Calculated properties

* 3R-MoS$_2$ (R3m): rev-vdW-DF2 (remark: doubtful: two programs disagree under rev-vdW-DF2) c-axis component of the lattice thermal conductivity tensor at 300 K 3.325 W m-1 K-1; vs observed: MoS2 (P63/mmc): thermal conductivity = 4.75 W/(m K) (along c, 295 K, time-domain thermoreflectance)
* Al1 As2 Ga2 In1 Sb2 (Cm), uniaxially strained by -3% along [001]: PBE0+SOC calculated energy gap 1.31 eV
* Mg2 O8 P2 Sr1 (R$\bar{3}$): r²SCAN calculated density 3.704 g/cm³, mean distance to the closest neighbouring atom 1.714 angstrom, lattice parameter a 4.823 angstrom, unit cell dimension c 21.78 angstrom, avg. NN distance at the Sr site (12 neighbors) 2.875 angstrom
* Mn1 Te1 (Cmc2$_1$), uniaxially strained by +1.6% along [100]: MACE-MPA-0 (machine-learned potential) cell volume per atom 33.5 Å³/atom; vs observed: unstrained Mn1 Te1 (P63/mmc): volume = 25.08 Å³/atom (diffraction)
* Cu6 Ta1 V1 Zn4 (I4/mmm): AM05 average DOS within approximately ±0.4 eV of the Fermi level 0.489 states/eV per atom
* Lu2Ga2SiGe3O14 (C2/m): PBEsol mean high-frequency relative permittivity 4.607, long-wavelength refractive index n$_∞$ averaged over polarisation directions 2.146
* Li4 Sb2 Sr1 (R$\bar{3}$m), under +3% shear between [1$\bar{1}$00] and [0001]: r²SCAN ΔE vs. the undeformed cell 1.356 meV atom⁻¹, shear stress 0.617 GPa
* Al1 Ba1 Ga2 Mg1 (I$\bar{4}$m2): optPBE-vdW heat of formation -0.42 eV/atom